Formula & Space group & Case & Method & Result & observed \\
\hline
Ti2PtPdSi4 & Pm & - & PBE & unit cell dimension a 5.522 Å; b 3.746 Å; unit-cell edge length c 6.078 Å; mass per unit volume 6.731 g/cc; average nearest-neighbour interatomic distance 2.482 Å; cell angle beta (conventional cell) 90.79 deg & - \\
SnHfO4 & Pnc2 & - & AM05 & atomic volume 12.1 Å³/atom & - \\
NaSi2N3 & Cmc21 & -0.8% uniaxial strain along [010] & PBEsol & atomic volume 10.6 Å³/atom & unstrained NaSi2N3 (Cmc21): volume 10.59 Å³/atom (293 K, diffraction) \\
rock salt VN & - & - & PBE & DOS within ~0.2 eV of E_F 0.851 states/eV per atom; mean magnitude of the group velocity on the Fermi surface 4.220 10⁵ m/s & - \\
YSc2AlN4 & I4/mmm & - & r2SCAN+D3(BJ) & calculated energy gap 0.75 eV & - \\
Ge5S2Se3 & R-3m & - & PBEsol & formation energy -0.31 eV atom⁻¹ & - \\
Li4Ti2SiGeO10 & P-4m2 & biaxially strained by +3.6% in the (001) plane & PET-MAD-S 1.6 (machine-learned potential) & atomic volume 10.6 Å³/atom & - \\
ZnO & - & - & revPBE+D3 & calculated energy gap 1.09 eV & band gap 3.44 eV (0 K, direct) \\
SnF2 & Fm-3m & - & LDA & softest optical mode frequency at q = 0 (negative if unstable) 38.33 cm^-1; direction-averaged optical dielectric constant 3.934; mean long-wavelength refractive index 1.984; optical anisotropy Δn (n_e − n_o) 0.000 & - \\
Ga2AlBN4 & Cm & P = 4.5 GPa & vdW-DF-cx & calculated min. direct gap 1.943 eV & - \\
Fe3Au & Pm-3m & - & LDA & DOS within ~0.2 eV of E_F 1.161 states/eV per atom; mean magnitude of the group velocity on the Fermi surface 3.054 10⁵ m/s; spin polarization near E_F -20.78 %; largest local spin magnetic moment μ_spin 2.337 Bohr magnetons & - \\
BAlAs2 & P-4m2 & - & PBEsol & G_Hill 61.51 GPa; Hill Young's modulus E_H 152.1 GPa; C11 185.9 GPa; C12 27.83 GPa; C13 62.91 GPa & - \\
Co5Pt2Cu & P3m1 & - & LDA & formation energy 0.08 eV atom⁻¹ & - \\
Mo3ReS8 & P-6m2 & - & r2SCAN+D3(BJ) & DOS within ~0.4 eV of E_F 0.257 states/eV per atom & - \\
Al4TeSe2S & P3m1 & - & PBE+D3(BJ) & calculated energy gap 0.73 eV & - \\
Pt3Zn3AlSn & Amm2 & - & PBE & DOS within ~0.2 eV of E_F 0.305 states/eV per atom & - \\